* Zn2Cd2Se3Te (Pm, no. 6): SG4 Θ_D (elastic) 197.9 K
* Cu3SbS4 (P-43m, no. 215): optB88-vdW incompressibility 67 GPa
* CaRu2SiP (I4mm, no. 107): PET-OMat-S (machine-learned potential) (remark: without LO-TO splitting) highest optical phonon frequency at Γ 378 1/cm
* TiTa2VC3 (R3m): SevenNet-0 (machine-learned potential) (remark: without LO-TO splitting) highest optical phonon frequency at Γ 636 1/cm
* LaIn2BiTe4 (P2/m, no. 10), +2.4% biaxial strain in the (001) plane: BEEF-vdW V/N 38.7 Å³ per atom
* GaAlAs2 (C2/m, no. 12), on the lattice of GaAlP2: DFT (r2SCAN) mean nearest-neighbour distance 2.373 Å, mean As-site bond distance (CN = 4) 2.375 Å
* palladium trifluoride (R-3c, no. 167): optB88-vdW density of states within about 0.2 eV of the Fermi energy 0.745 states/eV per atom
* SrAl2TeSe3 (Aem2, no. 39): DFT-PBEsol incompressibility 31 GPa
* NaH3N3C3O3Cl (R3m), -1.5% biaxial strain in the (0001) plane: r²SCAN+D4 ε_s 4.0
* BaLu2Se3 (P-3m1): DFT-PBEsol incompressibility 68 GPa
* InGa4N5 (Imm2), on the lattice of InAl4N5: vdW-DF-cx theoretical electronic band gap 1.48 eV [expt.: InGa4N5 (alloy, P63mc): band gap 2.58 eV (film, 51 nm, band-edge photoluminescence peak)]
* NaAsSe2 (R-3m, no. 166): PET-OMat-S (machine-learned potential) incompressibility 40 GPa
* Ga4AsP2Sb (I-4, no. 82): PET-OMat-S (machine-learned potential) longitudinal wave velocity of the polycrystalline aggregate 4.954 km s⁻¹, shear sound speed (polycrystalline) 2.948 km s⁻¹, Θ_D (elastic) 338.6 K
* ZnHgPb2O6 (R3, no. 146): hybrid DFT (HSE06) theoretical electronic band gap 0.40 eV
* 1T-hafnium diselenide (P-3m1, no. 164), -0.8% uniaxial strain along [1-100]: HSE06+D3 lowest optical phonon frequency at Γ (imaginary shown as negative) 105.0 1/cm
* Mg3SOSe (Cc, no. 9): PBE0 theoretical electronic band gap 3.39 eV